Simulation summary

Compound  Space group  System  Method  Remark  Highest zone-center phonon frequency [cm-1]  experiment
B1 ZnO  -  -1% uniaxial deformation along [001]  HSE06  without LO-TO splitting  271  ZnO (P63mc): highest zone-centre phonon = 552 cm⁻¹ (the silent B1 mode, at 10 K, by inelastic neutron scattering, on a single crystal)
Cu3Pt  Pm-3m, no. 221  +2% uniaxial deformation along [110]  MEAM (force field)  without LO-TO splitting  201  -
InScPbCa  F-43m, no. 216  -  PET-OMAD-S (machine-learned potential)  without LO-TO splitting  178  -
Mo3W2Ta4  P-3m1, no. 164  -  EAM (force field)  without LO-TO splitting  216  -